Calculated properties

SCAN run on tungsten trisulphide in No. 129 (remark: doubtful: it includes the strain energy of another functional's geometry) finished: energy of formation = -0.07 eV per atom
GGA-PBEsol run on Ta2NbW2C5 in No. 12 finished: density of states within about 0.2 eV of the Fermi level = 0.394 states/eV per atom
GGA-PBEsol run on ReO3-type tungsten(VI) oxide finished: calculated band gap = 0.53 eV [experiment: WO3 (phase not stated): band gap = 2.8 eV (orthorhombic)]
DFT-LDA run on MoReSe4 in No. 187 (remark: doubtful: it includes the strain energy of another functional's geometry) finished: energy of formation = -0.42 eV per atom
r²SCAN run on rock-salt ZrN in Fm-3m finished: density of states within about 0.2 eV of the Fermi level = 0.327 states/eV per atom, mean Fermi velocity = 10.38 10⁵ m/s, shear modulus (Hill average) = 156.3 GPa, Young's modulus (Hill average) = 391.6 GPa, elastic constant C11 = 558.1 GPa, elastic constant C12 = 117.0 GPa [experiment: shear modulus = 159 GPa (NaCl type), Young's modulus = 510 GPa (fcc), C11 = 471 GPa (295 K, neutron scattering), C12 = 88 GPa (295 K, neutron scattering)]
DFT-LDA run on SnSi3C2Ge2 in No. 156 (remark: doubtful: it includes the strain energy of another functional's geometry) finished: energy of formation = 0.21 eV per atom
GGA-PBE run on HfTaNbN3 in No. 44, uniaxial strain ∥ [001]: +3.6% finished: volume = 11.3 Å³ per atom
HSE06@PBE run on Ga8SeS7 in P3m1, at 2 GPa finished: calculated smallest direct gap = 2.443 eV
SevenNet-l3i5 (machine-learned potential) run on MgCdScGa3O8 in No. 160 finished: bulk modulus = 151 GPa
DFT-LDA run on TiSi4C5 in No. 160 finished: bulk modulus = 217 GPa
GW (G0W0@PBE) run on zinc-blende SiGe, uniaxial strain ∥ [111]: +1% finished: calculated band gap = 0.99 eV [experiment: Si0.5Ge0.5 (alloy, amorphous): optical gap = 1.43 eV (film, hydrogenated a-Si,Ge:H, about 50 at.% Ge, magnetron sputtered, Tauc plot)]
PET-MAD-S 1.6 (machine-learned potential) run on Si4GeSn3 in No. 3 (remark: without LO-TO splitting) finished: top optical phonon = 421 cm⁻¹
DFT-LDA run on PbCdSn2S4 in No. 12, -2.25% (100) biaxial strain finished: volume = 22.3 Å³ per atom
GGA-PBE run on beta′-AgZn in Pm-3m, +1.5% uniaxial strain along [110] finished: calculated band gap = 0.00 eV [experiment: unstrained AgZn (phase not stated): band gap = 0 eV (metallic, no gap)]
r2SCAN+D3(BJ)-ATM run on Al3P2As in No. 156, uniaxial strain ∥ [0001]: -3.6% finished: calculated smallest direct gap = 2.638 eV
GLLB-SC run on B2NP in No. 187, under an applied pressure of 1 GPa finished: mean electron mass = 0.10 electron masses
PET-OMAD-S+D3(BJ) (machine-learned potential) run on ScCu2InO4 in No. 164, -1% (0001) biaxial strain finished: volume = 12.6 Å³ per atom
SevenNet-0 (machine-learned potential) run on Fe2CoPt3Ni2 in No. 65 finished: volume = 12.9 Å³ per atom
GGA-PBE run on fluorite cadmium(II) fluoride, +1% (111) biaxial strain finished: energy relative to the unstrained cell = 0.519 meV/atom, mean in-plane stress, positive in tension = 0.822 GPa
GGA-PBEsol run on mercury thiogallate in No. 39 finished: volume = 22.1 Å³ per atom [experiment: HgGa2S4 (I-4): volume = 22.21 Å³/atom (diffraction)]
revTPSS run on HfTiSi2 in Cmmm (remark: doubtful: it includes the strain energy of another functional's geometry) finished: energy of formation = -0.59 eV per atom
GGA-PBE run on Ta3MnRu4C2 in No. 127 finished: lattice constant a = 9.446 Å, lattice constant c = 2.889 Å
r²SCAN run on CdHg2ZnTe4 in No. 25, uniaxial strain ∥ [001]: +1.2% finished: calculated band gap = 0.32 eV
GGA-PBE run on Nb3V3As2 in No. 155 finished: calculated band gap = 0.00 eV
GGA-PBEsol run on K3CuCr2O8 in No. 164 finished: lowest optical phonon at the zone centre (negative if imaginary) = 55.88 cm⁻¹
MACE-MPA-0 (machine-learned potential) run on CdZn3O2Te2 in P-4m2 finished: bulk modulus = 68 GPa
r²SCAN run on CdHgZn3S5 in No. 160, +1.6% (0001) biaxial strain finished: hole mass (harmonic mean over directions) = 0.419 m_e, energy relative to the unstrained cell = 3.891 meV/atom, mean in-plane stress, positive in tension = 1.832 GPa
CHGNet 0.3.0 (machine-learned potential) run on Cd4Se3S in No. 215, -0.5% (001) biaxial strain finished: energy relative to the unstrained cell = 0.080 meV/atom, mean in-plane stress, positive in tension = -0.085 GPa
DFT-LDA run on MgZnSe2 in No. 156 finished: hole mass (harmonic mean over directions) = 0.305 m_e
GGA-PBEsol run on SrYCoO4 in No. 107 finished: volume = 11.6 Å³ per atom
MACE-MPA-0 (machine-learned potential) run on SnGe2Se3 in No. 164, +0.5% (0001) biaxial strain finished: volume = 24.3 Å³ per atom
GGA-PBE run on Co4AlSiO8 in No. 216 finished: volume = 9.9 Å³ per atom